Computed values

wurtzite zinc telluride, +4.5% [0001] uniaxial strain by MN15-L -> calculated minimum direct band gap 1.579 eV [experimental value: ZnTe (P63mc): band gap 2.3 eV (nanostructure, micro-photoluminescence of single nanowires at room temperature)]
Ga2B4As3Bi3 in P3m1, on the lattice of Ga2B4As3Sb3 by HSE06 hybrid DFT -> calculated minimum direct band gap 0.419 eV
α-zinc pyrovanadate in C2/c, +1% (001) biaxial strain by r2SCAN meta-GGA -> calculated minimum direct band gap 2.937 eV
MgSnP2O8 in C2/m, -1.5% (100) biaxial strain by HSE06 hybrid DFT -> calculated minimum direct band gap 5.056 eV
MgO in F-43m by DD-r²SCANH -> calculated minimum direct band gap 7.284 eV [experimental value: MgO (rocksalt, Fm-3m): band gap 7.77 eV (300 K)]
monoclinic gallium(II) telluride, +1.5% [010] uniaxial strain by HSE06+D3(BJ) -> calculated minimum direct band gap 1.544 eV [experimental value: unstrained GaTe (C2/m): band gap 1.69 eV (298 K)]
Sn2Ge3S2Te3 in Cm, +1% strain along [100], no Poisson relaxation by DD-r²SCANH -> calculated minimum direct band gap 0.864 eV
Fr2AgGaF6 in Fm-3m by optB86b-vdW -> calculated minimum direct band gap 2.553 eV